orthorhombic ZrNiSi (Pnma) by DFT-r2SCAN -> bulk modulus 172 GPa
Pd5InP (P4/mmm), on the lattice of Ni5InP by DFT-r2SCAN -> resistivity from phonons at 300 K (in the basal plane) 7.754 μΩ cm, resistivity from phonons at 300 K (along c) 4.553 μΩ cm, electron-phonon coupling constant λ 0.093, electrons' mean free path at 300 K 44.80 nm
trigonal Cd4Hg2STe5 (P3m1) by DFT-HSE06 -> calculated band gap 0.39 eV
rhombohedral AgAuTlBiCl6 (R3) by DFT-r2SCAN -> highest zone-centre vibration of the computed cell 262.4 cm⁻¹
WMo3S8 (P-6m2) by vdW-DF3-opt1 -> formation energy -1.06 eV/atom
hexagonal Zr2N2Te (P6_3/mmc), at 5 GPa by DFT-r2SCAN -> lowest optical phonon at the zone centre (negative if imaginary) 74.32 cm⁻¹
rock salt strontium oxide, +3.6% shear strain between [001] and [110] by WC -> lowest optical phonon at the zone centre (negative if imaginary) 219.8 cm⁻¹
orthorhombic TaCo2 (Cmmm) by DFT-r2SCAN -> density 13.33 g/cm³, mean distance to the nearest neighbour 2.516 Å, lattice constant a 3.656 Å, lattice constant b 11.39 Å, lattice constant c 3.575 Å, mean distance from the Co site to its 12 nearest neighbours 2.589 Å; vs experimental value: TaCo2 (α, MgZn2 type, P63/mmc): density 12.73 g/cm³ (X-ray density, X-ray diffraction)
cubic Ca3PBr3 (Pm-3m), -0.5% uniaxial strain along [001] by DFT-r2SCAN -> density 3.230 g/cm³, mean distance to the nearest neighbour 2.920 Å, shortest distance from Ca to its first shell of neighbours 2.918 Å, longest distance from Ca to its first shell of neighbours 2.934 Å, mean transverse strain 0.062 %
monoclinic Sr3Ca3GeO8 (C2/m), +1.5% biaxial strain in the (001) plane by DFT-r2SCAN -> lowest optical phonon at the zone centre (negative if imaginary) 71.76 cm⁻¹, mean electronic relative permittivity 3.404, long-wavelength refractive index (mean over directions) 1.845
trigonal BeZn5O6 (P31m) by TASK -> mean electron effective mass 0.31 m_e
rhombohedral Ba2LaNbO6 (R-3), +1.6% biaxial strain in the (0001) plane by DFT-PBEsol -> calculated smallest direct gap 3.258 eV
triclinic BeAg2GeTe3Se (P1) by DFT-HSE06 -> longest distance from Ag to its first shell of neighbours 2.821 Å
rhombohedral Ge9C (R3m), +1.6% uniaxial strain along [0001] by vdW-DF-cx -> density of states within about 0.2 eV of the Fermi level 0.099 states/eV per atom, energy relative to the unstrained cell 2.454 meV/atom, uniaxial stress, positive in tension 2.261 GPa
SrPdO3 (C2/m), -1% biaxial strain in the (010) plane by DFT-r2SCAN -> longest distance from Pd to its first shell of neighbours 2.019 Å, strain normal to the (010) plane 0.690 %
tetragonal In2GaAl2N5 (I-4m2) by DFT-r2SCAN (remark: without LO-TO splitting) -> highest zone-center phonon frequency 737 cm-1
monoclinic Cd2SrWO6 (C2/m) by DFT-r2SCAN (remark: doubtful: two programs disagree under PBEsol) -> static dielectric constant 49.3
Ti2VAu (Ama2) by DFT-HSE06 (remark: doubtful: the average over energy may be far from the value at the Fermi level itself, and can even change the other way) -> density of states within about 0.2 eV of the Fermi level 0.602 states/eV per atom
cubic barium disilicide by DFT-PBEsol -> bulk modulus 59 GPa; vs experimental value: BaSi2 (Pnma): bulk modulus 27.94 GPa (powder, high-pressure X-ray diffraction)
orthorhombic Sc2TiRh3 (Cmmm) by rMS-RPBEl -> density of states within about 0.2 eV of the Fermi level 0.720 states/eV per atom
tetragonal Cu2GaSbSe4 (I-42m) by DFT-PBEsol -> formation energy -0.22 eV/atom
tetragonal CrRh2Sn (I4/mmm) by MS0 -> formation energy -0.47 eV/atom
rhombohedral CsRb2InCl6 (R3) by PET-OMat-S (machine-learned potential) -> volume 37.8 Å³/atom
rhombohedral ordered Cd0.5Zn0.5Se (R3m), +2% biaxial strain in the (0001) plane, other dimensions held by DFT-PBEsol -> calculated band gap 0.56 eV; vs experimental value: unstrained Cd0.5Zn0.5Se (alloy, F-43m): band gap 2.1 eV (experimental value quoted from Adachi's 2009 compilation)
tetragonal LaOs2Al2B (P4/mmm) by MACE-MPA-0 (machine-learned potential) -> lowest optical phonon at the zone centre (negative if imaginary) 69.37 cm⁻¹
rhombohedral Ba2NI (R-3m) by DFT-PBEsol -> lowest optical phonon at the zone centre (negative if imaginary) 48.93 cm⁻¹
Ga2ZnSnN4 (Pm) by DFT-PBEsol -> shear modulus (Hill average) 82.36 GPa, Young's modulus (Hill average) 211.7 GPa, Poisson's ratio (Hill average) 0.285, longitudinal speed of sound in a polycrystal 6.563 km/s, transverse speed of sound in a polycrystal 3.598 km/s
B20 PtAl (P2_13), +3.6% uniaxial strain along [111] by HISS (remark: without LO-TO splitting) -> highest zone-center phonon frequency 352 cm-1
hexagonal NaBrCl2 (P6_3/mmc) by PBEsol+D4 -> formation energy -1.10 eV/atom
rhombohedral MgZn3Se3Te (R3m) by mBEEF (remark: doubtful: it includes the strain energy of another functional's geometry) -> formation energy -0.82 eV/atom
orthorhombic LaTaN2O (Ima2) by optB86b-vdW -> mean electron effective mass 0.39 m_e
rhombohedral MgS2O6 (R3) by r²SCAN+D3(BJ) -> lowest optical phonon at the zone centre (negative if imaginary) 127.1 cm⁻¹